First-principles data

L12 ZrAl3 [Pm-3m], Zr-site vanadium, 1-in-8 replacement by r2SCAN+SOC -> density of electronic states g(E) within roughly 0.4 eV on either side of the Fermi level 0.452 states/eV per atom
NbRh3 [Pm-3m], Cu substituting for Rh, 16.7% Cu by LDA -> density of electronic states g(E) within roughly 0.4 eV on either side of the Fermi level 0.567 states/eV per atom
PdSeO3 [C2/m], two-dimensional structure, N = 2 layers by HSE06 -> conduction band minimum below the vacuum level 4.01 eV
NbSiC2 [Pmn21] by PET-OMat-S (machine-learned potential) -> mean atomic volume 12.3 Å^3/atom
La5Ag4Cu (101) surface [P4/mmm], 3.6 Å thick film by PBEsol -> specific surface energy 1.12 J m-2
CeFeSi [P4/nmm] by PBEsol (remark: doubtful: the cells may be in different spin or electronic states, so their differences needn't come from the stated change) -> maximum local spin moment 0.205 μ_B
Sr2CuCrO3S (100) surface [P4/nmm], 7.7 Å thick film by PBEsol -> maximum local spin moment 2.342 μ_B
La4Ni3O8 [I4/mmm], Co substituting for Ni (site 2 of 2), 1 in 6 by PBEsol -> density of electronic states g(E) within roughly 0.4 eV on either side of the Fermi level 0.369 states/eV per atom, spin polarisation in the vicinity of the Fermi level -40.80 %, net spin magnetization integrated over the cell 2.637 μ_B, maximum local spin moment 0.901 μ_B
ScZr2Zn5 (100) surface [I4/mmm], 6.6 Å thick film by HISS -> work function Φ 4.03 eV
AlICl6 [P21], point defect Te(I), 1-in-6 replacement by r2SCAN+D3(BJ) -> net spin magnetization integrated over the cell 1 μ_B, maximum local spin moment 0.330 μ_B
Fe2Rh8Zn2Sn3Pb [I4/mmm] by PBEsol -> D_calc 11.35 g/cm^3, mean nearest-neighbour distance 2.687 Å, length of lattice vector a 5.911 Å, cell length c 13.64 Å, average distance between Pb and its 12 nearest neighbours 2.800 Å, average distance between Sn and its 12 nearest neighbours 2.778 Å
wurtzite CdTe, point defect Zr(Cd), 1-in-18 replacement by HSE06 -> computed maximum gap around the Fermi energy 1.401 eV, maximum local spin moment 1.220 μ_B [measured: CdTe (P63mc): band gap = 1.47 eV (film, UV-Vis absorption)]
Zr5S2Se8 [P-1], point defect As(S), 1-in-4 replacement by rVV10 -> energy of substitution 2.44 eV
Hf4TiS10 [P-3m1], neutral point defect S(i), supercell size: 45 atoms by HSE06+D3(BJ) -> computed maximum gap around the Fermi energy 0.789 eV, computed energy of the lowest unoccupied state relative to the highest occupied state 0.789 eV
BaSr, (001) film, about 10 Å thick, with Ca for the outermost Sr by LDA -> density of electronic states g(E) within roughly 0.2 eV on either side of the Fermi level 1.329 states/eV per atom
Ti5Ge3 [P63/mcm], point defect Al(Ge), 1-in-12 replacement by r²SCAN -> density of electronic states g(E) within roughly 0.4 eV on either side of the Fermi level 0.666 states/eV per atom
BaMgS2O8 [R-3] by r²SCAN -> formation energy per atom -2.29 eV atom⁻¹
Ti2Cu3Al (10-10) surface [P63/mmc], 4.3 Å thick film by r2SCAN+D3(BJ) (remark: doubtful: it includes the strain energy of another functional's geometry) -> specific surface energy 2.34 J m-2
Sc3C [R-3m], neutral point defect V(Sc) (3-fold site), supercell size: 36 atoms by r²SCAN -> avg. 1NN radial relaxation around the defect (+ outward, − inward) 0.200 Å, maximum displacement of a host atom from its unrelaxed position 0.207 Å
La2RhPtP2 (11-20) surface [P-6m2], 8.3 Å thick film by LDA -> density of electronic states g(E) within roughly 0.2 eV on either side of the Fermi level 0.617 states/eV per atom
YScAsSe [R3m], neutral point defect V(As), supercell size: 28 atoms by PBEsol -> density of electronic states g(E) within roughly 0.4 eV on either side of the Fermi level 0.521 states/eV per atom
MgCd3Te4 [Cm], point defect Ga(Cd) (site 2 of 3), 1-in-12 replacement by PBEsol (remark: doubtful: the moment doesn't fit the electron count, so bands are partly filled on this k-mesh) -> net spin magnetization integrated over the cell 0.630 μ_B, maximum local spin moment 0.146 μ_B
NiSn2 [Pnma], (010) surface, 8.0 Å film by LDA -> density of electronic states g(E) within roughly 0.2 eV on either side of the Fermi level 0.576 states/eV per atom
Ge5Si [C2], point defect In(Ge) (site 4 of 6), 1-in-40 replacement by HSE06 -> computed maximum gap around the Fermi energy 0.802 eV, computed energy of the lowest unoccupied state relative to the highest occupied state 0.000 eV
MnFe3Pt4Ni8 [Pmm2], point defect Au(Pt) (site 2 of 4), doped with 12.5% gold by PBEsol -> density of electronic states g(E) within roughly 0.4 eV on either side of the Fermi level 0.896 states/eV per atom, spin polarisation in the vicinity of the Fermi level -39.02 %, net spin magnetization integrated over the cell 38.39 μ_B, maximum local spin moment 3.370 μ_B
Cu4In2SnSb [Pm] by PBEsol -> density of electronic states g(E) within roughly 0.4 eV on either side of the Fermi level 0.336 states/eV per atom, G_Hill 29.20 GPa, isotropic Young's modulus in the Voigt–Reuss–Hill (VRH) scheme 78.93 GPa, max. Γ phonon freq. (computed cell) 201.2 cm⁻¹, ΔE_mix vs. Pmc21 Cu2InSn and Pmc21 Cu2InSb 1.378 meV/atom, ν_H 0.351
WAl5 [P6322], point defect Zn(Al) (site 1 of 3), 1-in-40 replacement by PBEsol -> density of electronic states g(E) within roughly 0.4 eV on either side of the Fermi level 0.186 states/eV per atom
scheelite-type KRuO4 (001) surface, 12.6 Å thick film by PBEsol -> specific surface energy 0.15 J m-2
TaMoCo3Al7 [P1], point defect Pb(Al) (next to 10 Al, 1 Mo and 1 Ta), 1-in-21 replacement by PBEsol -> density of electronic states g(E) within roughly 0.4 eV on either side of the Fermi level 0.713 states/eV per atom
VZrS2Se2 [P-3m1] by r2SCAN+D3(BJ) -> length of lattice vector a 3.553 Å, cell length c 11.86 Å
Ga5AlP6 [Pmm2], neutral point defect Al(P) (site 2 of 4), supercell size: 24 atoms by r2SCAN+D3(BJ)-ATM (remark: doubtful: the moment doesn't fit the electron count, so bands are partly filled on this k-mesh) -> net spin magnetization integrated over the cell 0.778 μ_B, maximum local spin moment 0.111 μ_B
Pd2Ni [I4/mmm] by MACE-MPA-0 (machine-learned potential) -> formation energy per atom 0.00 eV atom⁻¹